{"compound": "zinc oxide", "space_group": "F-43m, no. 216", "system": "(110)-plane biaxial strain: -1.6%", "expt.": "unstrained ZnO (zinc blende, F-43m): band gap 3.27 eV", "method": "GLLB-SC", "calculated band gap [eV]": 2.16}
{"compound": "Au3O", "space_group": "P-31m, no. 162", "method": "hybrid DFT (HSE06)", "volume [Å³/atom]": 15.7}
{"compound": "ordered Sn0.5Si0.5O2", "space_group": "Cmmm, no. 65", "system": "biaxially strained by -4.5% in the (001) plane, cell otherwise fixed", "method": "GW (G0W0 from r²SCAN)", "calculated smallest direct gap [eV]": 6.206}
{"compound": "pseudobrookite-type magnesium dititanate", "method": "DFT (r2SCAN)", "lowest optical phonon at the zone centre (negative if imaginary) [cm⁻¹]": 120.5, "mean lattice thermal conductivity at 300 K [W/(m K)]": 9.630, "mean lattice thermal conductivity at 300 K with a single isotope of each element [W/(m K)]": 9.669}
{"compound": "CdPb2I6", "space_group": "C2/m, no. 12", "system": "lattice parameters set to MgPb2I6 values", "method": "r²SCAN+rVV10", "calculated band gap [eV]": 2.33}
{"compound": "Zn5Se3Te2", "space_group": "Imm2", "method": "hybrid DFT (HSE06)", "calculated smallest direct gap [eV]": 1.969, "hole mass (harmonic mean over directions) [m_e]": 0.281}
{"compound": "InGa2Sb3", "space_group": "C2221, no. 20", "method": "DFT-PBEsol", "bulk modulus [GPa]": 48}
{"compound": "Al3PBi2", "space_group": "P3m1, no. 156", "method": "r²SCAN+D3(BJ)-ATM", "volume [Å³/atom]": 27.6}
{"compound": "RbNaCdF6", "space_group": "P312, no. 149", "system": "shear strain of +1.5% between the [11-20] and [0001] directions", "method": "DFT (r2SCAN)", "remark": "without LO-TO splitting", "highest zone-center phonon frequency [cm-1]": 457}
{"compound": "Cd2Sn2AsSb3", "space_group": "C2", "system": "+3% uniaxial strain along [100]", "method": "B3LYP+SOC", "energy relative to the unstrained cell [meV/atom]": 4.923, "uniaxial stress, positive in tension [GPa]": 1.496}
{"compound": "C15 CaAl2", "expt.": "volume 21.49 Å³/atom (diffraction)", "method": "MS-PBEl", "volume [Å³/atom]": 21.8}
{"compound": "Hf2Cr3Mn", "space_group": "R-3m, no. 166", "method": "AM05", "formation energy [eV/atom]": -0.16}
{"compound": "CsCdZn3As3", "space_group": "Pmm2, no. 25", "method": "PET-OMAD-S (machine-learned potential)", "formation energy [eV/atom]": -0.25}
{"compound": "NbNi2Si3", "space_group": "P-4m2, no. 115", "method": "DFT (r2SCAN)", "remark": "without LO-TO splitting", "highest zone-center phonon frequency [cm-1]": 375}
{"compound": "LaNiSi2", "space_group": "R-3m, no. 166", "system": "lattice parameters set to SrNiSi2 values", "method": "PBEsol+DMFT", "calculated band gap [eV]": 0.00}
{"compound": "MnNi2CuN", "space_group": "P4/mmm, no. 123", "method": "DFT (r2SCAN)", "remark": "not the ground state", "lattice constant a [Å]": 3.738, "lattice constant c [Å]": 3.862, "density [g/cm³]": 7.690, "mean distance to the nearest neighbour [Å]": 2.036, "mean distance from Mn to its 2 nearest neighbours [Å]": 1.931}